Benchmark for SiI3 (R-3)

Lattice constant a
- expt.: 7.144 Å (single crystal, 173 K, single-crystal X-ray diffraction)
- calculated, HSE06+D3: 7.379 Å

Lattice constant c
- expt.: 22.213 Å (173 K, diffraction)
- calculated, HSE06+D3: 23.15 Å

Volume
- expt.: 40.90 Å³/atom (173 K, diffraction)
- calculated, optPBE-vdW: 43.73 Å³/atom
- calculated, r2SCAN+rVV10: 40.89 Å³/atom
- calculated, rev-vdW-DF2: 40.67 Å³/atom
- calculated, DFT (r2SCAN): 45.26 Å³/atom
- calculated, r2SCAN+D4: 42.45 Å³/atom
- calculated, PBEsol+D3: 38.45 Å³/atom
- calculated, vdW-DF2: 43.59 Å³/atom
- calculated, HSE06+D3: 38.9 Å³/atom
- calculated, PET-OMat-S+D3(BJ) (machine-learned potential): 40.58 Å³/atom
- calculated, r2SCAN+D3(BJ): 41.73 Å³/atom
- calculated, DFT (LDA): 36.59 Å³/atom